At the PBEsol level, Ni3PdSi8 (Pm-3m) shows a V/N of 14 Å³/atom.
According to r2SCAN, Al4BP4Sb (R3m) (at a pressure of 3 GPa) (remark: without LO-TO splitting) has an ω_max(Γ) of 568 cm-1.
According to LDA, Cd2Al2S2Se3 (P-3m1) has a formation enthalpy of -0.8 eV/atom.
According to PBEsol, In2Al2P3As (R3m) (-1% uniaxial strain along [0001]) (remark: doubtful) has a mean electronic dielectric constant ε_∞ of 10.04 and a polarization-averaged long-wavelength refractive index of 3.169.
At the rVV10 level, H3OI (R3m) (using the H3OBr cell parameters) (remark: doubtful: it relaxed to a cell whose proportions differ from the given one's by over 8%) shows a lowest Γ-point phonon frequency excluding acoustic modes (imaginary reported as negative) of 194.4 cm-1.
At the AM05 level, LuAu2In2 (I4/mmm) shows a calculated energy gap of 0.0 eV.
According to LDA, MgHfIrTl (F-43m) has a Poisson's ratio ν_H in the Hill approximation of 0.409.
According to HISS+SOC, BaAuAgSnGe (C2) (remark: doubtful: the cell and its end members may not have kept one structure) has a formation energy referenced to the I-4m2 phases of BaAuAgGe2 and BaAuAgSn2 of 8.918 meV per atom.
According to r2SCAN, Mg2Hg4S3Se3 (P2/m) has a formation enthalpy of -0.5 eV/atom.
At the optB88-vdW level, sulfur(VI) oxide (SO3) (P6322) shows a V/N of 8 Å³/atom. In the lab, SO3 (Pna21) shows a volume of 14.34 Å³/atom (diffraction).
According to HSE06, Pb5SnTe6 (P-3m1) has a crystallographic density D_x of 7.767 g/cc, a ⟨d_NN⟩ of 3.240 Å, a unit-cell parameter a of 4.589 Å, a c of 22.51 Å and a Te-site bond length averaged over the 6 nearest neighbours of 3.247 Å.
According to HSE06, TaPdGeSi (Pmn21) has a calculated energy gap of 0.0 eV.
At the LDA level, Ba4Sr2Te3S3 (Cm) (remark: doubtful) shows an average electron effective mass of 0.42 m0.
According to r2SCAN-L, Be2Si2PSb3 (C2) has a calculated energy gap of 0.7 eV.
According to r2SCAN, Cs2NaNbSe4 (I-42m) has a V/N of 36 Å³/atom.
According to mBEEF, ZrPdAg (I4mm) has a formation enthalpy of -0.6 eV/atom.
At the TM level, TiAgB (Cmcm) (+1.2% biaxial strain in the (100) plane) shows a mean density of states in a window of roughly ±0.2 eV centred on E_F of 0.424 states/eV per atom, an elastic strain energy of 2.733 meV per atom and an avg. in-plane stress (+ = tension) of 2.981 GPa.
At the GFN1-xTB (tight binding) level, Ga7NAs6 (R3) shows a V/N of 22 Å³/atom.
According to SCAN+rVV10, MoV2S6 (R-3) (+2.4% strain applied along the [11-20] axis) has a V/N of 18 Å³/atom.
According to HSE06, Cu3SbTe4 (I-42m) has a V/N of 28 Å³/atom.
According to PBEsol, AuPdCuSn (I-4m2) has a Debye temperature Θ_D from the average sound velocity of 189.7 K.
At the r2SCAN level, In4BP5 (I-4m2) (remark: doubtful) shows an average electron effective mass of 0.16 m0.
At the r2SCAN+rVV10 level, CaRuO4 (I41/a) shows a reciprocal of the direction-averaged inverse hole effective mass of 4.448 m0 and a highest spin magnetic moment among all atomic sites of 0.904 μ_B.
According to r2SCAN+rVV10, Au2SnSb (R-3m) has a mean density of states in a window of roughly ±0.2 eV centred on E_F of 0.439 states/eV per atom and a Fermi-surface average of v_F of 10.49 10⁵ m/s.